Simulation summary

Calculations on BaO3Sb (R-3) (biaxially strained by -2.25% in the (11-20) plane, cell otherwise fixed) with DFT-HSE06 (remark: without LO-TO splitting) yield a maximum zone-center phonon frequency (no LO-TO splitting) of 682 cm^-1. In experiments on unstrained BaO3Sb (breathing-distorted cubic perovskite, Fm-3m), the highest zone-centre phonon is 672 cm⁻¹ (powder, Raman scattering).
Calculations on S5SeSn3 (P3m1) (-0.75% biaxial strain parallel to (0001)) with rVV10 yield a softest optical mode frequency at q = 0 (negative if unstable) of 22.82 cm^-1.